Computed values

## SrAg2SiS4 (#23)
HSE06 hybrid DFT results
calculated band gap: 1.69 eV
measured: SrAg2SiS4 (tetragonal, I-42m): band gap 2.08 eV

## Rh2ZnTe (#225)
HSE06 hybrid DFT results
calculated band gap: 0.00 eV

## Hg3Te2F2 (#199)
HSE06 hybrid DFT results
calculated band gap: 2.66 eV

## Ag3AuIn2(SO4)6 (#2)
r2SCANh results
calculated band gap: 1.45 eV

## MnRuAl2 (#225)
r2SCAN meta-GGA results
calculated band gap: 0.00 eV

## TmLuCl6 (#148)
HSE06 hybrid DFT results
remark: 4f levels left out
calculated band gap: 6.21 eV

## ScMoO3 (#2)
HSE06 hybrid DFT results
calculated band gap: 2.71 eV

## ScH2Br (#166)
an optimally tuned hybrid with spin-orbit coupling results
calculated band gap: 1.13 eV

## RaSnAs2 (#140)
HSE06 with spin-orbit coupling results
calculated band gap: 0.07 eV

## LaNb2C3 (#71)
r2SCAN meta-GGA results
calculated band gap: 0.00 eV

## Cs8Ta5V3N16 (#215)
HSE06 hybrid DFT results
calculated band gap: 2.16 eV

## Li3LuN2 (#206)
r2SCAN meta-GGA results
calculated band gap: 2.54 eV

## Cs2UO4 (#65)
HSE06 hybrid DFT results
calculated band gap: 3.82 eV

## Mg2S2Cl3 (#2)
r2SCAN meta-GGA results
calculated band gap: 2.32 eV

## Mn2GeO6 (#51)
HSE06 hybrid DFT results
calculated band gap: 1.84 eV

## Mg5Si3As6Te2 (#217)
HSE06 hybrid DFT results
calculated band gap: 1.79 eV

## MgCd4Se5 (#82)
HSE06 hybrid DFT results
calculated band gap: 1.94 eV

## Li2GeSe3 (#36)
HSE06 hybrid DFT results
calculated band gap: 2.51 eV

## spinel MgGa2O4 (Fd-3m)
HSE06 hybrid DFT results
calculated band gap: 5.15 eV

## KTiIO6 (#149)
r2SCAN+rVV10 results
calculated band gap: 2.58 eV

## Be13C5N2 (#5)
GW (G₀W₀@r2SCAN) results
calculated band gap: 2.69 eV

## LuYAl2O6 (P21/m)
r2SCAN meta-GGA results
calculated band gap: 6.51 eV

## CuIn8Al7O24 (P-6m2)
r2SCANh results
calculated band gap: 1.42 eV

## RbSr3Nb8O16 (#11)
r2SCAN meta-GGA results
calculated band gap: 0.00 eV

## La2TeS2 (#62)
HSE06+D3 results
calculated band gap: 0.51 eV

## HgNb2S4 (R-3m)
r2SCAN+rVV10 results
calculated band gap: 0.00 eV

## ZrS3 (P21/m)
HSE06 hybrid DFT results
calculated band gap: 1.92 eV
measured: optical gap 2.17 eV (monoclinic, single crystal, optical transmission)

## Ga2Al2GeSb2Te (#16)
r2SCAN meta-GGA results
calculated band gap: 0.98 eV

## ruarsite (RuAsS)
HSE06 hybrid DFT results
calculated band gap: 1.59 eV
measured: optical gap 1.2 eV (arsenopyrite type, 298 K, approximate, diffuse reflectance)

## ZnZr2N2Se2 (#160)
HSE06 hybrid DFT results
calculated band gap: 1.24 eV

## LiSc2(SH)S3 (#6)
HSE06 hybrid DFT results
calculated band gap: 2.58 eV

## Li2CdSiS4 (#113)
HSE06 hybrid DFT results
calculated band gap: 3.84 eV
measured: Li2CdSiS4 (Pmn21): band gap 3.76 eV